With DFT-r2SCAN, we obtain for Pd7Ba2 (0001) (R-3m, rhombohedral) a work function of 2.28 eV. Calculations on Zr2ScN3 (C2/m, monoclinic) with DFT-r2SCAN yield a magnetic moment of 0.00 μB/atom. With DFT-r2SCAN, we obtain for Co3Mn2Th (20-21) (P6/mmm, hexagonal) a work function of 3.62 eV. Calculations on interstitial Cl in CuIn3As2Se2 (P-4m2) with a hydrogen-like model (on r2SCAN+rVV10's band mass) (remark: a hydrogen-like estimate) yield a defect's deepest level, from the nearer band edge of 0.14 eV. With DFT-HSE06, we obtain for AlSr3Sb3 (Cmce, orthorhombic) a computed least direct gap of 1.03 eV and a computed band gap with spin-orbit coupling of 0.83 eV. Measurements on it find a band gap of 0.7 eV. With DFT-r2SCAN, we obtain for In2Mg3Sc3 (P4/mmm, tetragonal) a volume of 22.4 Å³/atom. With DFT-HSE06, we obtain for CuBi16Sr7O48 (C2/m, monoclinic) (remark: the magnetic order is undecided) a magnetic moment of 0.01 μB/atom. Calculations on VRbO3 (Pbcm, orthorhombic) with DFT-r2SCAN yield a volume of 17.2 Å³/atom. As measured, it has a volume of 17.18 Å³/atom (diffraction).